We ran DFT (LDA) on CdMg4S3Se2 in R3m and found that its volume is 24 Å³ per atom.

When InBP₂ in R3m ((0001) biaxial strain, ε = +2%) is calculated with DFT (PBE), the volume is 19 Å³ per atom.

When InLu₃O₆ in Pm is calculated with DFT (r2SCAN), the volume is 14 Å³ per atom.

We ran PBE+D3(BJ) on Hf₂ZrSSe₅ in P3m1 ((0001) biaxial strain, ε = +1.5%) and found that its volume is 24 Å³ per atom.

When LaHg₂ in P6/mmm is calculated with PW91, the volume is 27 Å³ per atom. Measurements on it find a volume of 25.83 Å³/atom (diffraction).

We ran PET-OMat-S (machine-learned potential) on ordered InP₀.₆As₀.₄ in R3m and found that its volume is 28 Å³ per atom.

When Cd₃F₂Br₂Cl₂ in Fmmm is calculated with DFT (r2SCAN), the volume is 29 Å³ per atom.

We ran DFT (LDA) on GaPO₄ in I-4 and found that its volume is 14 Å³ per atom. Measurements on GaPO4 (P3121) find a volume of 12.60 Å³/atom (173 K, diffraction).

We ran DFT (PBEsol) on ilmenite-type ZnGeO3 in R-3 and found that its volume is 10 Å³ per atom.

When stannite-type Cu₂ZnSnSe₄ (uniaxial [100] strain of -0.8%) is calculated with DFT (PBE), the volume is 24 Å³ per atom. In experiments on unstrained Cu2ZnSnSe4 (I-42m), the volume is 22.93 Å³/atom (diffraction).

We ran WC on Cu₃Te₂ in P4mm and found that its volume is 19 Å³ per atom.

We ran DFT (PBEsol) on TaCuAl₁₀ in R-3 (uniaxial [0001] strain of +1%) and found that its volume is 16 Å³ per atom.

We ran CHGNet 0.3.0 (machine-learned potential) on V₂CN in P-3m1 and found that its volume is 9 Å³ per atom.

We ran rev-vdW-DF2 on Pb2MgH6 in I4/mmm (remark: doubtful: it relaxed to a cell whose proportions differ from the given one's by over 8%) and found that its volume is 13 Å³ per atom.

When Y₃ScCu₄ in Im-3m ((111) biaxial strain, ε = +1%) is calculated with DFT (PBE), the volume is 20 Å³ per atom.

We ran LAK on Sr₂ScNbO₆ in P4/mmm and found that its volume is 14 Å³ per atom.

We ran DFT (PBEsol) on In₆NP₅ in C222 and found that its volume is 24 Å³ per atom.

We ran DFT (PBEsol) on Mg₂NiCd₂Zn in F222 and found that its volume is 18 Å³ per atom.

When GaAlCO in P3m1 (under 15 GPa) is calculated with RPBE, the volume is 12 Å³ per atom.

When ordered Zr₀.₂₅Ti₀.₇₅Si in Pm is calculated with DFT (r2SCAN), the volume is 16 Å³ per atom.

When TiNbO₄ in Pca2₁ ((100) biaxial strain, ε = -1.2%) is calculated with DFT (PBE), the volume is 12 Å³ per atom.

When θ-TaN in P-6m2 (+1.6% uniaxial strain along [1-100]) is calculated with DFT (PBEsol), the volume is 11 Å³ per atom. As measured, unstrained TaN (P-6m2) has a volume of 10.78 Å³/atom (diffraction).

We ran SevenNet-l3i5 (machine-learned potential) on SiS₂ in P6₂22 and found that its volume is 28 Å³ per atom. When SiS2 (I-42d) is measured, the volume is 21.34 Å³/atom (diffraction).

We ran PBE+D3(BJ) on TaMoS₂Se₂ in P3m1 and found that its volume is 19 Å³ per atom.